Simulation summary

LDA gives Sr2BiTaO6 (Amm2) a volume of 16 Å³ per atom. GGA-PBE predicts that FePt2NiSi2 (R-3m) (remark: doubtful: it includes the strain energy of another functional's geometry) has a formation energy of -0.2 eV per atom. rev-vdW-DF2 gives Al2SbF (P-6m2) a density of states within about 0.2 eV of the Fermi level of 0.420 states/eV per atom. PBE+D3(BJ) gives HfZrS2Se2 (P3m1) (biaxial ε∥ = -1.2%, (0001) plane) a strain normal to the (0001) plane of 0.486 %. PET-OMat-S (machine-learned potential) gives AgInSi (I4mm) a volume of 20 Å³ per atom. HSE06@PBE gives Sb2O3 (Pccn) (+4.5% biaxial strain in the (001) plane) a calculated band gap of 3.2 eV. When unstrained Sb2O3 (orthorhombic, Pccn) is measured, the optical gap is 3.3 eV. GGA-PBE predicts that V10ZnSn7 (P-31m) has a lattice constant a of 8.079 Å and a lattice constant c of 5.386 Å. MACE-MPA-0 (machine-learned potential) gives CaZn3S4 (Amm2) (remark: without LO-TO splitting) a highest zone-center phonon frequency of 332 cm⁻¹. revTPSS predicts that B1 lead sulfide has a volume of 27 Å³ per atom. When PbS (Fm-3m) is measured, the volume is 26.06 Å³/atom (250 K, diffraction). GGA-PBEsol gives diruthenium phosphide (Ru2P) (Fm-3m) a bulk modulus of 271 GPa. GGA-PBE gives MgRuP2 (R3m) a volume of 21 Å³ per atom. GGA-PBEsol predicts that Si3C (P3m1) (under an applied pressure of 1.5 GPa) has a lattice constant a of 3.337 Å, a lattice constant c of 17.74 Å, a density of 2.803 g/cm³, a mean distance to the nearest neighbour of 2.010 Å, a shortest distance from Si to its first shell of neighbours of 1.896 Å and a longest distance from Si to its first shell of neighbours of 2.333 Å. PW91 predicts that InGaNSb (R3m) has a lowest optical phonon at the zone centre (negative if imaginary) of 58.00 cm⁻¹. r²SCAN predicts that CdSnPbCl6 (P312) has a formation energy of -1.2 eV per atom. PET-OMat-S (machine-learned potential) predicts that Si7C (P-43m) (-1.6% biaxial strain in the (111) plane) has a volume of 17 Å³ per atom. SevenNet-0 (machine-learned potential) predicts that Cd2HfPbO6 (I4/m) has a formation energy of -1.6 eV per atom. SevenNet-0+D3(BJ) (machine-learned potential) gives MgInAlO4 (Imma) a volume of 11 Å³ per atom. GGA-PBEsol predicts that Mg2ZnO3 (C2/m) has a calculated smallest direct gap of 3.389 eV. r²SCAN gives cubic titanium monoxide a density of states within about 0.2 eV of the Fermi level of 0.629 states/eV per atom and a mean Fermi velocity of 5.739 10⁵ m/s. PET-OMat-S (machine-learned potential) gives TaTiWC3 (I4mm) a formation energy of -0.5 eV per atom. optB88-vdW predicts that Fe2Co2N (P4/mmm) (under an applied pressure of 2.5 GPa) has a density of states within about 0.2 eV of the Fermi level of 0.994 states/eV per atom, a spin polarisation near the Fermi level of -27.88 % and a largest spin moment on one atom of 2.253 μB. GGA-PBE predicts that HfN (P63/mmc) (at 5 GPa, started as NiAs type) has a calculated band gap of 0.0 eV. Experimentally, HfN (Fm-3m) at ambient pressure has a band gap of 0 eV (a metal, no gap). GGA-PBE predicts that BeZnO2 (P3m1) has a lattice constant a of 2.971 Å, a lattice constant c of 5.013 Å, a density of 4.609 g/cm³, a mean distance to the nearest neighbour of 1.733 Å, a shortest distance from Zn to its first shell of neighbours of 1.946 Å and a longest distance from Zn to its first shell of neighbours of 1.970 Å. BLYP+U gives CaCoO2 (P4/mmm) (+1.6% uniaxial strain along [100]) a density of states at the Fermi level of 0.296 states/eV per atom, a mean Fermi velocity of 3.997 10⁵ m/s, a spin polarisation near the Fermi level of -64.90 % and a largest spin moment on one atom of 2.409 μB. GGA-PBEsol gives Pb2Sn3C5 (C2) a formation energy of 1.1 eV per atom. RPBE predicts that B2Te5 (I4/m) (remark: without LO-TO splitting) has a highest zone-center phonon frequency of 617 cm⁻¹. LDA predicts that magnesium germanium nitride (MgGeN2) (P3m1) (cell parameters taken from MgSiN2) has a calculated band gap of 0.9 eV. When MgGeN2 (Pna21) is measured, the band gap is 4.28 eV (film, optical transmittance). GGA-PBE gives a nanosheet of SnPt3S2Se6 (+1.6% uniaxial strain along the shortest lattice vector) an energy relative to the unstrained cell of 2.202 meV/atom and a uniaxial stress, positive in tension of 1.124 N/m. MS2 gives cadmium telluride (CdTe) (P6_3/mmc) a mean Fermi velocity of 4.522 10⁵ m/s. rigid-ion Morse (force field) predicts that rutile GeO2 (P42/mnm) (+0.75% biaxial strain in the (110) plane) has an energy relative to the unstrained cell of 2.043 meV/atom and a mean in-plane stress, positive in tension of 4.595 GPa. GGA-PBE gives Ag6STeI2 (C2) (uniaxial strain ε = -2.25% along [001]) a mean electron effective mass of 0.09 electron masses. GGA-PBE gives SnNb3Ge4 (Pmm2) a density of states within about 0.2 eV of the Fermi level of 0.610 states/eV per atom.